First-principles data

r2SCAN predicts that GaSnSbO$_{6}$ (P-31c) has a r²SCAN energy gap without spin-orbit interaction of 1.95 eV.
r2SCAN+rVV10 predicts that C₁₀H₁₀AuN₂O₂S₈ (P2₁/c, monoclinic) has a reflectance at 450 nm of 22 %, a reflectance at 550 nm of 15 %, a reflectance at 633 nm of 21 % and a reflectance at 650 nm of 21 %.
r2SCAN predicts that La2Pd2SiP (P-6m2) has a mean net atomic charge of La from Bader analysis of 1.65 e, a mean net atomic charge of Pd from Bader analysis of -0.84 e, a mean net atomic charge of Si from Bader analysis of -0.56 e and a mean net atomic charge of P from Bader analysis of -1.04 e.
r2SCAN predicts that intermetallic CrNiPd$_{2}$ (P4/mmm) has a mean net atomic charge of Cr from Bader analysis of 0.97 e, a mean net atomic charge of Ni from Bader analysis of 0.04 e and a mean net atomic charge of Pd from Bader analysis of -0.51 e.
r2SCAN predicts that LaPd$_{2}$SnSb (lanthanum palladium tin antimonide) (P4/nmm) has a density of states at the Fermi level of 0.37 per eV per atom.
r2SCAN gives V$_{9}$S$_{8}$ (vanadium sulfide) (P1) an elastic modulus c$_{11}$ of 132 GPa, an elastic modulus c$_{12}$ of 28.4 GPa, an elastic modulus c$_{13}$ of 29.1 GPa, an elastic modulus c$_{22}$ of 132 GPa, an elastic modulus c$_{23}$ of 18.1 GPa and an elastic modulus c$_{33}$ of 175 GPa.
Measurements on MnCoGa2 (Fm-3m) find a saturation moment per atom of 0.335 μB (5 K, magnetometry). r2SCAN gives intermetallic MnCoGa$_{2}$ (I4/mmm) a magnetization M of 0.00 μ_B/atom.
r2SCAN+U+rVV10 predicts that Cs$_{2}$NaVCl$_{6}$ (cesium sodium vanadium chloride) (Fm-3m) has a J$_{s}$ of 0.086 T.